Simulation summary

crystal; symmetry; case; functional; remark; result; expt.
Al2Ni3PdSc2; No. 156; -; r2SCAN; -; "density 5.873 g/cm³; mean distance to the nearest neighbour 2.504 Å; lattice constant a 4.105 Å; lattice constant c 8.263 Å; mean distance from the Sc site to its 14 nearest neighbours 2.916 Å"; -
HfAg2SO6; No. 225; at 7.5 GPa; HSE06; -; "lattice constant a 7.379 Å; density 8.635 g/cm³; mean distance to the nearest neighbour 1.879 Å; shortest distance from Hf to its first shell of neighbours 2.045 Å; longest distance from Hf to its first shell of neighbours 2.045 Å; change in volume -3.069 %"; -
Al6YBN8; No. 156; -; LDA; -; calculated smallest direct gap 2.588 eV; -
SnGeSi7C3; Cm; -1.5% biaxial strain in the (001) plane; MGGAC; -; density of states within about 0.4 eV of the Fermi level 0.143 states/eV per atom; -
C28H12F4N4O2S2; P-1; at 4 GPa; PET-OMat-S+D3(BJ) (machine-learned potential); -; volume 9.4 Å³/atom; C28H12F4N4O2S2 (P-1) at ambient pressure: volume = 11.58 Å³/atom (298 K, diffraction)
Fe2Mn; No. 69; +1.6% biaxial strain in the (001) plane, other dimensions held; MEAM (force field); -; "energy relative to the unstrained cell 7.005 meV/atom; mean in-plane stress, positive in tension 5.647 GPa"; -
Cu3Co4; No. 139; -3% uniaxial strain along [100]; MACE-MPA-0 (machine-learned potential); -; "energy relative to the unstrained cell 7.119 meV/atom; uniaxial stress, positive in tension -7.035 GPa"; -
Co3FeB2; No. 42; -; r2SCAN; -; "density 8.053 g/cm³; mean distance to the nearest neighbour 2.115 Å; lattice constant a 4.139 Å; lattice constant b 7.204 Å; lattice constant c 7.034 Å; mean distance from the Fe site to its 15 nearest neighbours 2.468 Å"; -
Al3Rh3Si; No. 166; -; PET-OMat-S (machine-learned potential); -; volume 14.8 Å³/atom; -
Sc4GaN5; I-4m2; on the lattice of In4GaN5; r2SCAN; -; "elastic constant C33 174.3 GPa; elastic constant C44 70.42 GPa; Poisson's ratio (Hill average) 0.307; longitudinal speed of sound in a polycrystal 7.322 km/s; transverse speed of sound in a polycrystal 3.861 km/s; elastic Debye temperature 524.2 K"; -
Au2Cs3I; No. 123; -; r2SCAN; -; bulk modulus 13 GPa; -
Al3Ag2Sr; No. 191; -; HSE06; -; density of states within about 0.2 eV of the Fermi level 0.208 states/eV per atom; -
Pd4Lu; No. 87; -; BEEF-vdW; -; density of states within about 0.2 eV of the Fermi level 0.438 states/eV per atom; -
MoNbBa2O6; No. 225; at 10 GPa; PBEsol; not the ground state; "spin polarisation near the Fermi level 9.16 %; largest spin moment on one atom 0.112 μB"; -
niobium(V) oxide; No. 12; +4.5% shear strain between [001] and [010]; HSE06+BSE; -; "binding energy of the lowest direct exciton 0.658 eV; energy of the lowest bright exciton 3.572 eV; refractive index at 589 nm with excitons 2.210"; unstrained Nb2O5 (B, C2/c): refractive index = 2.64 (at 632.8 nm)
ZnCoPtTa; No. 216; -; rMS-RPBEl; not the ground state; magnetic moment 0.49 μB/atom; -
CdGaCsCl6; No. 149; -; LDA; -; bulk modulus 29 GPa; -
Hf2Ir2Co2InPb; P-4m2; -; TPSS; -; formation energy -0.37 eV/atom; -
Y3As2; No. 166; -; HSE06; -; formation energy -1.37 eV/atom; -
InNi3; No. 194; -2.4% uniaxial strain along [0001]; LDA; -; calculated band gap 0.00 eV; unstrained InNi3 (P63/mmc): band gap = 0 eV (a metal, no gap)
ZnMg3Cu4Au; No. 42; -; PBEsol; -; volume 14.5 Å³/atom; -
AgCuInTe3; Cm; -; PBEsol; -; volume 29.6 Å³/atom; -
Al2InAs3; No. 44; -1% uniaxial strain along [001]; HSE06@PBE; -; calculated smallest direct gap 1.859 eV; -
Cs2MgSiTeSe3; No. 8; -; LDA; -; hole mass (harmonic mean over directions) 0.537 m_e; -